Calculated properties

Crystal	Symmetry	Case	Theory	Remark	Result	lab value
CsZnP (cesium zinc phosphide)	P6_3/mmc	-	TM	-	hole eff. mass (directional harmonic avg.) 0.209 m₀	-
Ag2HgSnS2Se2	Fmm2	-1.2% biaxial strain in the (001) plane	PET-OMAD-S (machine-learned potential)	-	total energy per atom referenced to zero strain 0.986 meV per atom; half-trace of the in-plane stress tensor (compression negative) -0.517 GPa	-
1T-PdSe2	P-3m1	+2% uniaxial strain along [0001]	MACE-MPA-0 (machine-learned potential)	-	total energy per atom referenced to zero strain 0.749 meV per atom; uniaxial tensile stress (negative in compression) 0.539 GPa	-
CrGeS2	R-3m	-	HSE12s	not the ground state	N(E) within ~0.2 eV of E_F 0.167 states/eV per atom; electron spin polarization in an energy window around E_F 13.16 %; largest local magnetic moment (spin contribution) 2.972 μ_B	-
NbRhCo2 intermetallic	P4/mmm	-	r²SCAN	-	a 3.716 Å; lattice parameter c 3.670 Å; theoretical density 10.28 g cm⁻³; average nearest-neighbour interatomic distance 2.611 Å	-
Mg2ZnO3	Immm	-	WC	-	volume 10.6 Å³/atom	-
Zn3CdO2S2	C2	-	r²SCAN+D3(BJ)-ATM	-	⟨ε_∞⟩ 5.397; orientationally averaged refractive index in the long-wavelength limit 2.323	-
Mg5S3Se2	I-4m2	-	PET-OMat-S (machine-learned potential)	without LO-TO splitting	highest-frequency Γ mode without LO–TO splitting 379 cm-1	-
arsenopyrite-type FeAsTe	-	ε_[010] = -2%, uniaxial	LDA	-	volume 17.0 Å³/atom	-
ScCa2BiO6 (scandium calcium bismuth oxide)	R3	[0001]–[11-20] shear strain: +2.25%	PBEsol	-	calculated energy band gap 2.26 eV	-
NbTaRu4	Amm2	-	PBEsol	-	volume 15.1 Å³/atom	-
Mg3AlGaS6 (magnesium aluminum gallium sulfide)	R3m	-	r²SCAN	without LO-TO splitting	highest-frequency Γ mode without LO–TO splitting 438 cm-1	-
W3MoSe8 (tungsten molybdenum selenide)	P-6m2	-	r²SCAN+rVV10	-	theoretical density 8.567 g cm⁻³; average nearest-neighbour interatomic distance 2.530 Å; a 3.301 Å; lattice parameter c 26.27 Å; average nearest-neighbor distance at the 3-coordinate Se site 2.530 Å	-
DyNi4Sn intermetallic	Cmmm	-	PBEsol	-	theoretical density 9.681 g cm⁻³; average nearest-neighbour interatomic distance 2.507 Å; a 4.969 Å; unit-cell parameter b 8.791 Å; lattice parameter c 4.052 Å; average nearest-neighbor distance at the 18-coordinate Dy site 3.119 Å	-
AgCuCdGeS4	I-4	-	PET-MAD-S 1.6+D3(BJ) (machine-learned potential)	-	shear modulus (VRH average) 18.16 GPa; isotropic Young's modulus in the Voigt–Reuss–Hill (VRH) scheme 50.03 GPa; stiffness matrix element C11 84.99 GPa; stiffness matrix element C12 64.67 GPa; stiffness matrix element C13 59.69 GPa; stiffness matrix element C33 76.49 GPa	-
Rb2MgGeTe4	I-42m	-0.8% biaxial strain in the (100) plane	PBEsol	doubtful	⟨ε_∞⟩ 7.161; orientationally averaged refractive index in the long-wavelength limit 2.676	-
Zn2Al2Se5	P-3m1	-	PBEsol+D3(BJ)	without LO-TO splitting	highest-frequency Γ mode without LO–TO splitting 473 cm-1	-
Ti3Co2Ir3 intermetallic	P-62m	-	PET-OMat-S (machine-learned potential)	-	stiffness matrix element C44 16.34 GPa; isotropic Poisson ratio (VRH) 0.418; v_L (polycrystal) 4.548 km s⁻¹; v_t (polycrystal) 1.706 km s⁻¹; Debye temperature from elastic constants 238.9 K	-
Ba2IrCu intermetallic	R3m	under 0.5 GPa pressure	PBEsol	without LO-TO splitting	highest-frequency Γ mode without LO–TO splitting 200 cm-1	-
Li2CaOS	P4/mmm	-	r²SCAN	-	hole eff. mass (directional harmonic avg.) 0.765 m₀	-
SrScAgTe3	Cmcm	-	MS0	-	heat of formation -1.20 eV per atom	-
YNi2SiP	I4mm	-	HSE06	-	N(E) within ~0.2 eV of E_F 0.298 states/eV per atom	-
MgCdZn2Se2S2	C2	-	WC	doubtful: it includes the strain energy of another functional's geometry	E_mix (ref. MgCdZn2Se4 and MgCdZn2S4, both I-42m) 3.882 meV per atom	-
ε-tantalum mononitride	P-62m	ε_biax = -0.8% in the (0001) plane	HISS+SOC	-	volume 11.0 Å³/atom	unstrained TaN (P-62m): volume = 11.34 Å³/atom (diffraction)
Zn2Y2Cu2As3P	Cm	-	PET-OMAD-S (machine-learned potential)	-	volume 18.5 Å³/atom	-
Sr2Sn4Sb3As	Cm	-	optB88-vdW	-	heat of formation -0.49 eV per atom	-
Ba2NF	R-3m	-	HSE06	-	calculated energy band gap 1.93 eV	-
Sr4Pd4SbAs3	Imm2	-	PET-OMAD-S (machine-learned potential)	-	volume 24.0 Å³/atom	-
Bi2OS2	P4/nmm	-	r²SCAN+D3(BJ)	-	calculated smallest direct gap 1.167 eV	optical gap = 0.99 eV (from a Tauc plot that assumes a direct transition, at an unstated temperature, by diffuse reflectance, on a powder)
vanadium(II) selenide	P6_3/mmc	ε_biax = -2.4% in the (0001) plane	MACE-MPA-0 (machine-learned potential)	not the ground state	lowest zone-center optical phonon frequency (negative if imaginary) 158.9 cm-1	-
Ti2AlN MAX phase	-	under uniaxial strain of +2% in the [1-100] direction, other dimensions fixed	MACE-MPA-0 (machine-learned potential)	-	lowest zone-center optical phonon frequency (negative if imaginary) 98.10 cm-1	-
LaYInZn intermetallic	F-43m	-	HSE06	-	calculated energy band gap 0.00 eV	-